DFT results

## Zr2CS MAX phase (P63/mmc), +3% biaxial strain in the (10-10) plane
DFT (r2SCAN) results
calculated band gap: 0.00 eV
expt.: unstrained Zr2CS (211 MAX phase, hexagonal, P63/mmc): band gap 0 eV (metallic, no gap)

## Cd₃Zn₃S₂Te₄ (P3m1)
evGW0@r2SCAN results
calculated band gap: 1.10 eV

## Cd₂PtAg (P4/mmm), lattice parameters set to Mg₂PtAg values
LAK results
calculated band gap: 0.00 eV

## AlAu2Cu9 (P-3m1)
r2SCAN+D4 results
calculated band gap: 0.00 eV

## YRhC₂ (Amm2), under uniaxial strain of -1% in the [010] direction
r2SCAN+D3(BJ)-ATM+SOC results
calculated band gap: 0.00 eV

## In₂GaP₃ (I4̄m2), (001)-plane biaxial strain: -0.75%
mBEEF results
calculated band gap: 1.33 eV

## Ca3InO (Pm-3m), at 4 GPa
rMS-RPBEl results
calculated band gap: 0.00 eV

## CaO, ε_biax = +2% in the (110) plane, all other strains zero
hybrid DFT (HSE06) results
calculated band gap: 5.20 eV
expt.: unstrained CaO (Fm-3m): band gap 6.9 eV (direct, optical)

## ordered GaP₀.₅Sb₀.₅ (R3m), (0001)-plane biaxial strain: +2.4%
hybrid DFT (HSE06) results
calculated band gap: 0.19 eV

## Cd₃HgS₃Se (Amm2)
r2SCAN0 results
calculated band gap: 2.24 eV

## CuNbO₃ (C2/m), ε_biax = +2% in the (001) plane, all other strains zero
r2SCANh results
calculated band gap: 1.91 eV
expt.: unstrained CuNbO3 (C2/m): band gap 2.0 eV

## NaLi₂BiCl₆ (R3), lattice parameters set to NaLi₂BiBr₆ values
DFT-PBEsol results
calculated band gap: 3.87 eV

## TiVNb2N2 (Imm2)
r2SCAN+SOC results
calculated band gap: 0.00 eV

## NiPbF₆ (R3̄)
hybrid DFT (HSE06) results
calculated band gap: 3.30 eV

## CdZn₂SSe₂ (Imm2)
hybrid DFT (HSE06) results
calculated band gap: 2.11 eV

## CdMgSTe (Pmm2), (100)-plane biaxial strain: -0.75%
mBJ results
calculated band gap: 2.02 eV